{"formula": "monoclinic ordered Hf0.25Zr0.75S0.5Se1.5", "sg": "Pm, No. 6", "xc": "PET-MAD-S 1.6+D3(BJ) (machine-learned potential)", "E_f [eV/atom]": -1.65}
{"formula": "trigonal GeO3Zn2", "sg": "P3m1, No. 156", "xc": "MACE-MPA-0 (machine-learned potential)", "E_f [eV/atom]": -1.32}
{"formula": "trigonal ordered CsHf0.5Ti0.5Br3", "sg": "P-3m1, No. 164", "xc": "r²SCAN", "remark": "doubtful: it includes the strain energy of another functional's geometry", "E_f [eV/atom]": -1.71}
{"formula": "orthorhombic MoNbSi4", "sg": "Cmme, No. 67", "xc": "LAK", "remark": "doubtful: it includes the strain energy of another functional's geometry", "E_f [eV/atom]": -0.35}
{"formula": "2H delafossite cuprous aluminate", "xc": "revTPSS", "remark": "doubtful: it includes the strain energy of another functional's geometry", "E_f [eV/atom]": -2.06}
{"formula": "hexagonal BiIn6Sb", "sg": "P-6m2, No. 187", "xc": "PET-MAD-S 1.6 (machine-learned potential)", "E_f [eV/atom]": 0.14}
{"formula": "cubic sodium tantalum oxide", "xc": "MACE-MPA-0 (machine-learned potential)", "E_f [eV/atom]": -2.80, "expt.": "NaTaO3 (orthorhombic perovskite, Pnma): formation enthalpy -1378 kJ/mol (powder, 298 K, oxide melt solution calorimetry with thermochemical cycle)"}
{"formula": "rhombohedral O12Sb5Y", "sg": "R-3m, No. 166", "xc": "PBEsol", "E_f [eV/atom]": -1.70}
{"formula": "RhPtO4", "sg": "Pmmm", "xc": "PBE", "E_f [eV/atom]": -0.60}
{"formula": "tetragonal Ru2TiW", "sg": "P4/mmm, No. 123", "xc": "MS2", "E_f [eV/atom]": -0.29}
{"formula": "Mg4Zn3O7", "sg": "C2/m", "case": "C2/m order with 43% unlike pairs", "xc": "PBEsol", "E_f [eV/atom]": -2.21}
{"formula": "hexagonal CuIn2Ni3", "sg": "P-6m2, No. 187", "xc": "PBEsol", "E_f [eV/atom]": -0.05}
{"formula": "cubic CuGa4", "sg": "Im-3m, No. 229", "xc": "LDA", "remark": "doubtful: it includes the strain energy of another functional's geometry", "E_f [eV/atom]": 0.06}
{"formula": "rhombohedral AgNi", "sg": "R-3m, No. 166", "xc": "r²SCAN", "remark": "doubtful: it includes the strain energy of another functional's geometry", "E_f [eV/atom]": 0.34}
{"formula": "TaNbAl6", "sg": "Cmmm", "xc": "LAK", "remark": "doubtful: it includes the strain energy of another functional's geometry", "E_f [eV/atom]": -0.44}
{"formula": "monoclinic ordered Y3Sc0.5Ga0.5N4", "sg": "C2/m, No. 12", "xc": "RPBE", "remark": "doubtful: it includes the strain energy of another functional's geometry", "E_f [eV/atom]": -1.29}